{"compound": "ScTeS", "space_group": "Immm", "method": "r²SCAN", "density [g/cm³]": 4.80, "energy above competing phases [meV/atom]": 171, "cohesive energy [eV/atom]": 4.52, "states at Fermi level [per eV per atom]": 0.14}
{"compound": "TaTcSi", "space_group": "Ima2", "method": "r²SCAN", "formation energy [eV/atom]": -0.67}
{"compound": "MgTiB4", "space_group": "P6/mmm", "system": "(0001) facet", "method": "r²SCAN", "surface energy [J/m2]": 1.95}
{"compound": "C14 Laves phase Mg2Cu3Si", "method": "r²SCAN", "net magnetic moment [μB/atom]": 0.00}
{"compound": "AgWO3", "space_group": "Pm-3m", "method": "r²SCAN", "least plasma energy over polarisations [eV]": 5.10, "ratio of the second-greatest to the greatest of the three principal plasma energies": 1, "share of sunlight that a flat surface absorbs [%]": 38, "transmittance of daylight through a film 10 nm thick [%]": 92, "plasmonic quality −ε1/ε2 at 633 nm": 2.39, "reflectance at 633 nm [%]": 70}
{"compound": "LiTlPbO4", "space_group": "Imma", "method": "r²SCAN", "bulk modulus [GPa]": 80}
{"compound": "PtSnS4", "space_group": "P2/m", "method": "r2SCAN+rVV10", "formation energy [eV/atom]": -0.50}
{"compound": "Co2AlRh3S8", "space_group": "R-3m", "method": "r2SCAN+rVV10", "largest atomic moment [μB]": 2.17, "magnetisation [T]": 0.00, "lead of parallel spins over the best other order [meV per magnetic atom]": -64}
{"compound": "TiSn3O8", "space_group": "Pc", "system": "carriers: electrons", "method": "HSE", "least vertical distance from the electrons' band to the next, near its edge, in HSE06, up to 5 eV [eV]": 0.64}
{"compound": "Ti2TaRe3", "space_group": "Cmmm", "method": "r²SCAN", "volume [Å³/atom]": 15.4}
{"compound": "rock-salt ZrN", "space_group": "Fm-3m", "method": "GGA-PBEsol", "phonon-limited resistivity at 300 K along the best direction [μΩ cm]": 11.10, "ratio of the highest to the lowest resistivity by direction": 1.00, "phonon-limited resistivity at 77 K by Ziman's formula [μΩ cm]": 0.92, "rise of the phonon-limited resistivity with temperature at 300 K [% per K]": 0.436, "Drude lifetime of the electrons at 300 K [fs]": 5.5, "plasma energy in PBEsol [eV]": 8.92, "experiment": "ZrN (Fm-3m): plasma energy = 7.35 eV (film, 295 K, Drude-Lorentz fit to published optical spectra)"}
{"compound": "PaAu2Sn", "space_group": "I4/mmm", "system": "(100) facet", "method": "r²SCAN", "work function [eV]": 4.21}
{"compound": "Sc2Ni2SnTe", "space_group": "P-4m2", "method": "r2SCAN+rVV10", "theoretical band gap [eV]": 0.14}
{"compound": "LaY3Rh3PtSbTe3", "space_group": "Amm2", "system": "(100) facet", "method": "r²SCAN", "surface energy [J/m2]": 1.07}
{"compound": "(NO)(B2F7)", "space_group": "P21", "method": "r2SCAN+rVV10", "net magnetic moment [μB/atom]": 0.00}
{"compound": "Sb2O(SO4)2", "space_group": "P41212", "method": "r²SCAN", "bulk modulus [GPa]": 20}
{"compound": "KBaSr2Ca4Nb8O24", "space_group": "Pmmm", "method": "r²SCAN", "least plasma energy over polarisations [eV]": 4.24, "ratio of the second-greatest to the greatest of the three principal plasma energies": 0.96, "share of sunlight that a flat surface absorbs [%]": 42, "transmittance of daylight through a film 10 nm thick [%]": 97, "plasmonic quality −ε1/ε2 at 633 nm": 1.87, "reflectance at 633 nm [%]": 60}
{"compound": "PbHgO3", "space_group": "R-3c", "method": "r²SCAN", "volume [Å³/atom]": 14.1}
{"compound": "Tl2PdAs2Se5", "space_group": "C2/c", "system": "(100) facet", "method": "r2SCAN+rVV10", "surface energy [J/m2]": 0.21}
{"compound": "YTa3O6", "space_group": "P-62m", "method": "r²SCAN", "bulk modulus [GPa]": 182}
{"compound": "Sr2Mn2OSe2F2", "space_group": "I4/mmm", "method": "r²SCAN", "largest atomic moment [μB]": 3.94, "magnetisation [T]": 0.00, "lead of parallel spins over the best other order [meV per magnetic atom]": -159}
{"compound": "Ni5Si3", "space_group": "P63/mcm", "method": "r²SCAN", "shear modulus [GPa]": 66, "Young's modulus [GPa]": 176, "experiment": "Ni5Si3 (phase not stated): Young's modulus = 176.58 GPa"}
{"compound": "NaAg3Cu12O8", "space_group": "R-3m", "method": "r2SCAN+U", "volume [Å³/atom]": 14.2}
{"compound": "HfSnO4", "space_group": "Cmmm", "system": "(110) facet", "method": "r²SCAN", "surface energy [J/m2]": 1.45}